Simulation summary

crystal & symmetry & theory & mean atomic volume [A^3/atom] & lab value \\
\hline
Fe3Co2Ni7 & P2/m & GGA-PBEsol & 11 & - \\
zincblende InP & - & GGA-PBE & 26 & volume 25.03 Å³/atom (diffraction) \\
Nb2O5 & P2/m & GGA-PBEsol & 14 & Nb2O5 (C2/c): volume 11.91 Å³/atom (diffraction) \\
In$_{6}$Te$_{3}$Se$_{2}$S & Cm & PBE+D3(BJ) & 31 & - \\
MgHg2Te3 & I-4m2 & r2SCAN meta-GGA & 35 & - \\
B2 CoFe & - & r2SCAN meta-GGA & 11 & volume 11.66 Å³/atom (diffraction) \\
AgBiO$_{2}$ & R-3m & revPBE+D3(BJ) & 18 & - \\
Janus SnSSe & P3m1 & DFT-LDA & 23 & - \\
AlBN$_{2}$ & P-4m2 & rSCAN & 8 & - \\
ordered MoS$_{0.75}$Te$_{0.5}$Se$_{0.75}$ & Pm & DFT-LDA & 20 & - \\
Sr2ZrSnO6 & I4/m & MACE-MPA-0 (machine-learned potential) & 14 & - \\
thortveitite-type Cd$_{2}$V$_{2}$O$_{7}$ & - & LDA+U & 14 & Cd2V2O7 (P-1): volume 12.79 Å³/atom (296 K, diffraction) \\
RuCo2IrSi8 & Cmmm & MACE-MPA-0 (machine-learned potential) & 14 & - \\
ReMoO$_{6}$ & P4/mmm & GGA-PBEsol & 13 & - \\
W2MoS8O & Cmmm & GGA-PBEsol & 26 & - \\
AuIn$_{2}$ & Fm-3m & PET-MAD-S 1.6 (machine-learned potential) & 24 & volume 22.91 Å³/atom (diffraction) \\
chalcopyrite MgSnAs$_{2}$ & I-42d & MACE-MPA-0 (machine-learned potential) & 28 & - \\
galena (PbS) & - & PET-OMat-S (machine-learned potential) & 27 & volume 25.86 Å³/atom (120 K, diffraction) \\
ordered Sn$_{0.25}$Si$_{0.75}$ & P2$_{1}$/m & GGA-PBEsol & 23 & - \\
Li$_{5}$In$_{4}$ & P-3m1 & DFT-LDA & 18 & - \\
Ta$_{2}$NbP$_{3}$ & P-62m & GGA-PBEsol & 16 & - \\
fcc Cu & - & PET-MAD-S 1.6 (machine-learned potential) & 11 & volume 11.58 Å³/atom (diffraction) \\
Ta$_{5}$WC$_{6}$ & Cmmm & GGA-PBE & 11 & - \\
ordered PbS$_{0.5}$Se$_{0.5}$ & R-3m & PET-OMAD-S (machine-learned potential) & 27 & - \\
Ta3NbV2N6 & P-6 & GGA-PBE & 11 & - \\
M'-type YTaO$_{4}$ & - & MACE-MPA-0 (machine-learned potential) & 13 & volume 12.22 Å³/atom (diffraction) \\
ordered Ba$_{0.25}$Sr$_{0.75}$SnO$_{3}$ & Im-3m & GGA-PBE & 14 & - \\
TaPtAl$_{2}$ & I4/mmm & PET-OMat-S (machine-learned potential) & 16 & - \\
Bi$_{2}$InSbTe$_{6}$ & Cm & PBE+D3(BJ) & 32 & - \\
CsRbSnBr$_{6}$ & F-43m & revTPSS & 37 & - \\
ordered KTa$_{0.5}$Nb$_{0.5}$O$_{3}$ & I4mm & GGA-PBEsol & 13 & - \\
ordered Na$_{0.5}$Li$_{0.5}$Se$_{0.5}$S$_{0.5}$ & P3m1 & PET-OMat-S (machine-learned potential) & 21 & - \\